* Cs4Cu2Cd5Se8 in I222, element: Cu: PET-MAD, harmonic, on a structure that the potential relaxed and DFT didn't lowest Γ-point optical phonon frequency from a machine-learned potential (negative if imaginary) -19 cm-1, maximum phonon frequency at Γ from a machine-learned interatomic potential (no NAC) 198 cm-1, lowest phonon frequency at cell-doubling wavevectors from a machine-learning potential (negative if imaginary) -19 cm-1, largest imaginary phonon frequency from a machine-learning potential (given as negative, 0 if none) -19 cm-1, phonon ω$_{max}$ (MLIP) 199 cm-1
* Cs$_2$Se in Fm$\bar{3}$m, no. 225: a learned potential, harmonic, on a structure that the potential relaxed and DFT didn't lowest Γ-point optical phonon frequency from a machine-learned potential (negative if imaginary) 62 cm-1, maximum phonon frequency at Γ from a machine-learned interatomic potential (no NAC) 98 cm-1, lowest phonon frequency at cell-doubling wavevectors from a machine-learning potential (negative if imaginary) 30 cm-1, largest imaginary phonon frequency from a machine-learning potential (given as negative, 0 if none) 0 cm-1, phonon ω$_{max}$ (MLIP) 126 cm-1, mean phonon frequency ⟨ω⟩ (MLIP) 67 cm-1
* Cs$_2$TlSrBr$_5$ in Cmc2$_1$, no. 36: PET-MAD, harmonic (on a structure that the potential relaxed and DFT didn't) lowest Γ-point optical phonon frequency from a machine-learned potential (negative if imaginary) 14 cm-1, maximum phonon frequency at Γ from a machine-learned interatomic potential (no NAC) 168 cm-1, lowest phonon frequency at cell-doubling wavevectors from a machine-learning potential (negative if imaginary) 7 cm-1, largest imaginary phonon frequency from a machine-learning potential (given as negative, 0 if none) 0 cm-1, phonon ω$_{max}$ (MLIP) 178 cm-1, mean phonon frequency ⟨ω⟩ (MLIP) 68 cm-1
* Rb$_2$HgMnCl$_6$ in Fm$\bar{3}$m, no. 225: PET-OMat, harmonic (on a structure that the potential relaxed and DFT didn't) lowest Γ-point optical phonon frequency from a machine-learned potential (negative if imaginary) -43 cm-1, maximum phonon frequency at Γ from a machine-learned interatomic potential (no NAC) 224 cm-1, lowest phonon frequency at cell-doubling wavevectors from a machine-learning potential (negative if imaginary) -42 cm-1, largest imaginary phonon frequency from a machine-learning potential (given as negative, 0 if none) -43 cm-1, phonon ω$_{max}$ (MLIP) 234 cm-1, octahedral tilt mode frequency (machine-learned potential, negative if imaginary) -43 cm-1
* Al$_3$CrO$_6$ in R3, no. 146: PET-OMat, harmonic (on a structure that the potential relaxed and DFT didn't) lowest Γ-point optical phonon frequency from a machine-learned potential (negative if imaginary) 274 cm-1, maximum phonon frequency at Γ from a machine-learned interatomic potential (no NAC) 703 cm-1, lowest phonon frequency at cell-doubling wavevectors from a machine-learning potential (negative if imaginary) 186 cm-1, largest imaginary phonon frequency from a machine-learning potential (given as negative, 0 if none) 0 cm-1, phonon ω$_{max}$ (MLIP) 782 cm-1, mean phonon frequency ⟨ω⟩ (MLIP) 456 cm-1
* CsPaSe3 in Pm-3m, element: Cs: PET-MAD, harmonic (on a structure that the potential relaxed and DFT didn't) lowest Γ-point optical phonon frequency from a machine-learned potential (negative if imaginary) 64 cm-1, maximum phonon frequency at Γ from a machine-learned interatomic potential (no NAC) 167 cm-1, lowest phonon frequency at cell-doubling wavevectors from a machine-learning potential (negative if imaginary) 25 cm-1, largest imaginary phonon frequency from a machine-learning potential (given as negative, 0 if none) 0 cm-1, phonon ω$_{max}$ (MLIP) 250 cm-1, mean phonon frequency ⟨ω⟩ (MLIP) 95 cm-1
* BaPoTeO6 in P-6c2: PET-MAD, harmonic (on a structure that the potential relaxed and DFT didn't) lowest Γ-point optical phonon frequency from a machine-learned potential (negative if imaginary) -80 cm-1, maximum phonon frequency at Γ from a machine-learned interatomic potential (no NAC) 665 cm-1, lowest phonon frequency at cell-doubling wavevectors from a machine-learning potential (negative if imaginary) -64 cm-1, largest imaginary phonon frequency from a machine-learning potential (given as negative, 0 if none) -80 cm-1, phonon ω$_{max}$ (MLIP) 666 cm-1
* Cu$_3$SbS$_4$ in Pmn2$_1$, no. 31, element: Cu: a learned potential, harmonic, on a structure that the potential relaxed and DFT didn't lowest Γ-point optical phonon frequency from a machine-learned potential (negative if imaginary) 53 cm-1, maximum phonon frequency at Γ from a machine-learned interatomic potential (no NAC) 372 cm-1, lowest phonon frequency at cell-doubling wavevectors from a machine-learning potential (negative if imaginary) 43 cm-1, largest imaginary phonon frequency from a machine-learning potential (given as negative, 0 if none) 0 cm-1, phonon ω$_{max}$ (MLIP) 381 cm-1, mean phonon frequency ⟨ω⟩ (MLIP) 197 cm-1 [experiment: Cu3SbS4 (I-42m): highest zone-centre phonon 344 cm⁻¹ (film, Raman)]
* Na6Mn5Te8 in C2: a learned potential, harmonic, on a structure that the potential relaxed and DFT didn't lowest Γ-point optical phonon frequency from a machine-learned potential (negative if imaginary) 25 cm-1, maximum phonon frequency at Γ from a machine-learned interatomic potential (no NAC) 223 cm-1, lowest phonon frequency at cell-doubling wavevectors from a machine-learning potential (negative if imaginary) 11 cm-1, largest imaginary phonon frequency from a machine-learning potential (given as negative, 0 if none) 0 cm-1, phonon ω$_{max}$ (MLIP) 228 cm-1, mean phonon frequency ⟨ω⟩ (MLIP) 115 cm-1
* Rb$_3$Mg$_2$PbBi$_3$ in Pmmn, no. 59: a learned potential, harmonic, on a structure that the potential relaxed and DFT didn't lowest Γ-point optical phonon frequency from a machine-learned potential (negative if imaginary) 26 cm-1, maximum phonon frequency at Γ from a machine-learned interatomic potential (no NAC) 224 cm-1, lowest phonon frequency at cell-doubling wavevectors from a machine-learning potential (negative if imaginary) 12 cm-1, largest imaginary phonon frequency from a machine-learning potential (given as negative, 0 if none) 0 cm-1, phonon ω$_{max}$ (MLIP) 225 cm-1, mean phonon frequency ⟨ω⟩ (MLIP) 88 cm-1
* MgAgSb in Cmcm, no. 63: PET-MAD, harmonic (on a structure that the potential relaxed and DFT didn't) lowest Γ-point optical phonon frequency from a machine-learned potential (negative if imaginary) 26 cm-1, maximum phonon frequency at Γ from a machine-learned interatomic potential (no NAC) 235 cm-1, lowest phonon frequency at cell-doubling wavevectors from a machine-learning potential (negative if imaginary) 13 cm-1, largest imaginary phonon frequency from a machine-learning potential (given as negative, 0 if none) 0 cm-1, phonon ω$_{max}$ (MLIP) 236 cm-1, mean phonon frequency ⟨ω⟩ (MLIP) 115 cm-1
* Sr$_4$FeO$_5$ in Immm, no. 71: a learned potential, harmonic, on a structure that the potential relaxed and DFT didn't lowest Γ-point optical phonon frequency from a machine-learned potential (negative if imaginary) 73 cm-1, maximum phonon frequency at Γ from a machine-learned interatomic potential (no NAC) 665 cm-1, lowest phonon frequency at cell-doubling wavevectors from a machine-learning potential (negative if imaginary) 41 cm-1, largest imaginary phonon frequency from a machine-learning potential (given as negative, 0 if none) 0 cm-1, phonon ω$_{max}$ (MLIP) 710 cm-1, mean phonon frequency ⟨ω⟩ (MLIP) 246 cm-1